DFT results

According to HSE06, GePtS (Pca2_1) has a calculated lowest direct bandgap of 1.96 eV and a calculated band-gap energy (incl. SOC) of 1.40 eV.
At the HSE06 level, Ba4Bi4Se11 (Pnnm) shows a calculated lowest direct bandgap of 1.44 eV and a calculated band-gap energy (incl. SOC) of 1.14 eV.
At the HSE06 level, gadolinium fluoride sulfate (P2_1/c) shows a calculated lowest direct bandgap of 7.42 eV and a calculated band-gap energy (incl. SOC) of 7.23 eV.
According to HSE06, Cs2NiAs2 (Cmcm) has a calculated lowest direct bandgap of 1.83 eV and a calculated band-gap energy (incl. SOC) of 1.57 eV.
According to HSE06, Ag2SSe2Sn (Cmc2_1) has a calculated lowest direct bandgap of 0.88 eV.
According to HSE06, tin dioxide (Pbcn) has a calculated lowest direct bandgap of 3.08 eV, a calculated band-gap energy (incl. SOC) of 3.09 eV, a D_calc of 6.99 g/cc and an E_compound − E_competing phases of 12 meV/atom. In the lab, SnO2 (cassiterite, P42/mnm) shows a density of 7 g/cm³ (synthetic). In the lab, SnO2 (rutile, P42/mnm) shows a band gap of 3.7 eV (0 K) and a band gap of 3.5 eV.
According to HSE06, beta-tellurium trioxide has a calculated lowest direct bandgap of 3.11 eV and a calculated band-gap energy (incl. SOC) of 3.08 eV. Experiment gives TeO3 (R-3c) a band gap of 3.25 eV (VF3-type rhombohedral (phase I, beta-TeO3), powder).
At the HSE06 level, Sc2Sn2O7 (Pmmn) shows a calculated lowest direct bandgap of 2.88 eV.
According to HSE06, titanium orthosilicate (F-43m) has a calculated lowest direct bandgap of 6.12 eV.
At the HSE06 level, Al6La4O15 (C2/c) shows a calculated lowest direct bandgap of 6.14 eV, a calculated band-gap energy (incl. SOC) of 6.11 eV, a D_calc of 4.69 g/cc and an E_compound − E_competing phases of 93 meV/atom.
According to HSE06, Al4Bi2SnTe (I-42m) has a calculated lowest direct bandgap of 1.07 eV and a calculated band-gap energy (incl. SOC) of 0.63 eV.
At the HSE06 level, MgCdGe2P4 (I-4) shows a calculated lowest direct bandgap of 2.19 eV, a calculated band-gap energy (incl. SOC) of 2.18 eV, a D_calc of 3.79 g/cc and an E_compound − E_competing phases of -1 meV/atom.